Computed values

Within HSE06 hybrid DFT, Ti<sub>2</sub>W<sub>2</sub>Ta (No. 139) (on the lattice of TaW2Mo2) is found to have an average DOS within approximately ±0.2 eV of the Fermi level of 1.053 states/eV per atom.

Within DFT (PBEsol), Zn<sub>2</sub>Ni<sub>3</sub>Y (No. 65) is found to have an incompressibility of 137 GPa.

Within DFT (PBEsol), V<sub>2</sub>ZnO<sub>6</sub> (No. 38) (at 8 GPa) (remark: without LO-TO splitting) is found to have a highest Γ-point phonon frequency of 1064 cm-1. As measured, V2ZnO6 (C2/m) at ambient pressure has a highest zone-centre phonon of 914 cm⁻¹ (powder, Raman).

Al<sub>3</sub>BP<sub>3</sub>Sb (No. 156) (at 2 GPa) was studied in DFT (PBEsol), where its average DOS within approximately ±0.2 eV of the Fermi level equals 0.153 states/eV per atom.